Computed values

When K2As2SnS6 in P-3 (-0.75% uniaxial strain along [11-20]) is calculated with PBEsol, the lattice constant a is 6.665 Å, the lattice constant c is 7.225 Å, the density is 3.238 g/cm³, the mean distance to the nearest neighbour is 2.463 Å, the shortest distance from S to its first shell of neighbours is 2.278 Å and the longest distance from S to its first shell of neighbours is 2.569 Å. In the lab, unstrained K2As2SnS6 (P-3) shows a = 6.717, c = 7.204 Å (293 K, diffraction). In the lab, unstrained K2As2SnS6 (phase not stated) shows a density of 3.18 g/cm³ (calculated from X-ray cell).

We ran PBEsol on AlNbO4 in P-4m2 (at 20 GPa) and found that its lattice constant a is 3.309 Å, its lattice constant c is 4.911 Å, its density is 5.680 g/cm³, its mean distance to the nearest neighbour is 1.877 Å, its shortest distance from Nb to its first shell of neighbours is 1.884 Å and its longest distance from Nb to its first shell of neighbours is 1.884 Å.

When Ni3PtSi4 in No. 6 (uniaxial [001] strain of -2.4%) is calculated with r²SCAN, the lattice constant a is 5.237 Å, the lattice constant b is 3.459 Å, the lattice constant c is 5.568 Å, the density is 7.959 g/cm³, the mean distance to the nearest neighbour is 2.292 Å and the shortest distance from Si to its first shell of neighbours is 2.232 Å.

When ZnSnO2 in No. 25 is calculated with rev-vdW-DF2, the lattice constant a is 5.509 Å, the lattice constant b is 5.531 Å, the lattice constant c is 8.890 Å, the density is 5.298 g/cm³ and the mean distance to the nearest neighbour is 2.071 Å.

We ran PBE on Rh2O3 in R-3c (+2% biaxial strain in the (0001) plane) and found that its lattice constant a is 5.279 Å, its lattice constant c is 13.69 Å, its density is 7.655 g/cm³, its mean distance to the nearest neighbour is 2.067 Å, its shortest distance from O to its first shell of neighbours is 2.067 Å and its longest distance from O to its first shell of neighbours is 2.092 Å. When unstrained Rh2O3 (D5_1 type (corundum), R-3c) is measured, a = 5.11, c = 13.83 Å. When unstrained Rh2O3 (hexagonal, R-3c) is measured, the density is 8.2 g/cm³ (298 K).

We ran PBE on CdCuO2 in No. 160 and found that its lattice constant a is 3.401 Å, its lattice constant c is 16.98 Å, its density is 6.092 g/cm³, its mean distance to the nearest neighbour is 2.037 Å and its longest distance from Cu to its first shell of neighbours is 2.026 Å.

We ran PBEsol on ordered RuGe0.75Sn0.25 in No. 146 (under biaxial strain of +1.6% in the (0001) plane) and found that its lattice constant a is 6.985 Å, its lattice constant c is 8.583 Å, its density is 10.18 g/cm³, its mean distance to the nearest neighbour is 2.498 Å, its shortest distance from Ge to its first shell of neighbours is 2.480 Å and its longest distance from Ge to its first shell of neighbours is 3.091 Å.

When Pb2BiTaO6 in No. 38 (under biaxial strain of -1.5% in the (001) plane) is calculated with PBEsol, the lattice constant a is 7.946 Å, the lattice constant b is 6.232 Å, the lattice constant c is 6.705 Å, the density is 9.006 g/cm³, the mean distance to the nearest neighbour is 2.062 Å and the shortest distance from Ta to its first shell of neighbours is 1.847 Å.

We ran PBE+D3(BJ) on Sn2S2SeTe in No. 156 (under biaxial strain of -0.75% in the (0001) plane) and found that its lattice constant a is 3.764 Å, its lattice constant c is 12.25 Å, its density is 5.612 g/cm³, its mean distance to the nearest neighbour is 2.698 Å, its shortest distance from Te to its first shell of neighbours is 2.928 Å and its longest distance from Te to its first shell of neighbours is 2.928 Å.

We ran PBE on NbWMo2 in No. 10 and found that its lattice constant a is 2.772 Å, its lattice constant b is 4.508 Å, its lattice constant c is 5.321 Å, its density is 11.88 g/cm³, its mean distance to the nearest neighbour is 2.761 Å and its β of the conventional cell is 99.74 °.

We ran PBE on Ge2N2O in No. 36 (under biaxial strain of -1% in the (010) plane) and found that its lattice constant a is 9.365 Å, its lattice constant b is 5.872 Å, its lattice constant c is 5.141 Å, its density is 4.447 g/cm³, its mean distance to the nearest neighbour is 1.812 Å and its shortest distance from O to its first shell of neighbours is 1.790 Å. Experiment gives Ge2N2O (Cmc21) a = 9.312, b = 5.755, c = 5.105 Å (diffraction, on the paper's own axes).

When Fe2Co7Ni in No. 156 is calculated with PBE, the lattice constant a is 2.492 Å, the lattice constant c is 20.50 Å, the density is 8.779 g/cm³ and the mean distance to the nearest neighbour is 2.469 Å.

When MgZnO2 in P4/mmm is calculated with PBE, the lattice constant a is 3.040 Å, the lattice constant c is 4.290 Å, the density is 5.096 g/cm³, the mean distance to the nearest neighbour is 2.145 Å, the shortest distance from Zn to its first shell of neighbours is 2.145 Å and the longest distance from Zn to its first shell of neighbours is 2.150 Å.

We ran r²SCAN on TaVO5 in No. 65 and found that its lattice constant a is 7.278 Å, its lattice constant b is 9.161 Å, its lattice constant c is 7.177 Å, its density is 4.329 g/cm³, its mean distance to the nearest neighbour is 1.827 Å and its shortest distance from O to its first shell of neighbours is 1.782 Å.

When ordered Sn0.375Ge0.0625Si0.5625 in No. 160 is calculated with PBE, the lattice constant a is 4.189 Å, the lattice constant c is 82.39 Å, the density is 4.128 g/cm³ and the mean distance to the nearest neighbour is 2.476 Å.

We ran r²SCAN on SnSi4Ge5 in Cm (-1% uniaxial strain along [001]) and found that its lattice constant a is 13.23 Å, its lattice constant b is 4.004 Å, its lattice constant c is 9.693 Å, its density is 4.400 g/cm³, its mean distance to the nearest neighbour is 2.408 Å and its shortest distance from Si to its first shell of neighbours is 2.373 Å.